Young's modulus, by material and method

NaCl-type LiI. Experiment gives 27.45 GPa (NaCl structure, polycrystal, 298 K, Voigt-Reuss-Hill average of single-crystal constants, from single-crystal elastic constants). Calculations give 36.99 GPa with DFT (PBEsol), 34 GPa with r2SCAN meta-GGA and 30.92 GPa with DFT (PBE).

Dy2O3 (Ia-3). Measurements give 160 GPa (ceramic). Calculations give 180 GPa with DFT-LDA, 180 GPa with HSE06 hybrid DFT and 177 GPa with r2SCAN meta-GGA.

B1 PbTe. Experiment gives 54.1 GPa (rock salt, ultrasonic sound velocity), 58 GPa, 56 GPa (cubic, polycrystal, 293 K) and 56.9 GPa. Calculations give 65.25 GPa with r2SCAN meta-GGA, 59.89 GPa with DFT (PBE) and 74.48 GPa with DFT-LDA.

Tm2O3 (Ia-3). In the lab it is 185 GPa (polycrystal, compiled measured moduli) and 179.2 GPa (sonic resonance). Calculations give 196 GPa with r2SCAN meta-GGA.

almandine (Fe3Al2Si3O12). In the lab it is 241.8 GPa (almandine). Calculations give 231 GPa with PBE0, 230 GPa with HSE06 hybrid DFT and 189 GPa with DFT (PBEsol).

β-Al2TiO5 (Cmcm). In the lab it is 17 GPa (ceramic), 18 GPa (300 to 1260 K, mean over range, likely microcracked ceramic) and 13 GPa. Calculations give 269 GPa with HSE06 hybrid DFT, 254.2 GPa with DFT (PBEsol) and 268 GPa with r2SCAN meta-GGA.

stannite Cu2CoSnS4. Measurements give 58.9 GPa (polycrystal, 97% dense, from ultrasonic speeds of sound). Calculations give 86 GPa with r2SCAN meta-GGA.

body-centered cubic K. Measurements give 3.6 GPa (bcc). Calculations give 3.53 GPa with DFT (PBEsol), 3.34 GPa with DFT (PBE) and 3.41 GPa with r2SCAN meta-GGA.